First-principles data

crystal; space group; system; method; remark; result; expt.
ordered TaGe0.5Sn0.5; P-6m2; -; DFT-PBE; -; DOS within ~0.2 eV of E_F 0.953 states/eV per atom; -
InScO3; R32; -; DFT-r2SCAN; -; θ_D from the mean sound velocity 529.4 K; -
clinopyroxene magnesium metagermanate; C2/c; -; DFT-PBE; -; electron effective mass 0.36 m0; -
rock-salt TiN; Fm-3m; at 3 GPa; GFN1-xTB (tight binding); without LO-TO splitting; ω_max(Γ) 294 cm⁻¹; -
SnZnO2; P4/nmm; -; rev-vdW-DF2; -; calculated E_g^dir 1.524 eV; -
Ga3Al3N5P; Cm; +1.5% biaxial strain in the (001) plane; MACE-MPA-0 (machine-learned potential); -; "total energy per atom referenced to zero strain 4.424 meV per atom; mean in-plane stress (negative in compression) 3.676 GPa"; -
lanthanum yttrium oxide (LaYO3); P3m1; -; HSEsol; -; calculated electronic band gap 5.49 eV; -
wurtzite GaAs; P63mc; -2.4% uniaxial strain along [1-100]; DFT-r2SCAN; -; cell volume per atom 22.6 A^3/atom; unstrained GaAs (F-43m): volume 22.59 Å³/atom (diffraction)
GaB3N2Sb2; Pmm2; -; DFT-r2SCAN; doubtful: it includes the strain energy of another functional's geometry; ΔH_f 0.49 eV/atom; -
RuNbO4; Cmmm; -; DFT-r2SCAN; -; cell volume per atom 11.2 A^3/atom; -
ordered Ta0.5Nb0.5N; P-6m2; -; DFT-PBEsol; -; cell volume per atom 10.7 A^3/atom; -
Ti2N2O; Cmc2_1; -; DFT-PBEsol; -; ΔH_f -1.85 eV/atom; -
Ta3Hf2O10; C2/m; -; DFT-PBEsol; -; cell volume per atom 10.3 A^3/atom; -
CuMg3Cl8; -; ultrathin sheet, -0.8% biaxial strain in its plane; DFT-PBEsol; -; magnetic moment 0.08 μB/atom; -
GeSiCSn; Pmn2_1; -; DFT-HSE06; -; calculated electronic band gap 0.72 eV; -
ordered Ta0.5Nb0.5P; P4/mmm; -; DFT-PBE; -; cell volume per atom 16.3 A^3/atom; -
YbTe; Fm-3m; on the lattice of EuTe; MACE-MPA-0 (machine-learned potential); without LO-TO splitting; ω_max(Γ) 83 cm⁻¹; unstrained YbTe (Fm-3m): zone-centre TO phonon 98 cm⁻¹ (IR)
WC-type niobium nitride; -; -; PET-MAD-S 1.6 (machine-learned potential); -; wavenumber of the lowest-lying optical phonon at the Brillouin zone centre (negative if imaginary) 498.6 cm⁻¹; -
Al2Ru; Fddd; -1% uniaxial strain along [100]; DFT-PBEsol; without LO-TO splitting; ω_max(Γ) 474 cm⁻¹; -
In3GaTeSe3; P3m1; +1% uniaxial strain along [11-20]; PBE+D3(BJ); -; mean lateral strain ε_lat -0.282 %; -
Ge3ZrHf2O9; P4/mmm; -; MACE-MPA-0 (machine-learned potential); without LO-TO splitting; ω_max(Γ) 789 cm⁻¹; -
Hf2YKO6; Fm-3m; -; DFT-PBE; -; "crystal density 6.910 g/cc; average nearest-neighbor distance ⟨d_NN⟩ 2.229 Å; a-axis length 8.235 Å; mean distance between the yttrium site and the 12 closest atoms 2.912 Å"; -
SnGe; F222; -; DFT-PBE; -; cell volume per atom 23.9 A^3/atom; -
ordered In0.4Ga0.2Al0.4N; R3m; -; DFT-PBEsol; -; directional harmonic mean hole mass ⟨1/m_h*⟩⁻¹ 0.358 m0; -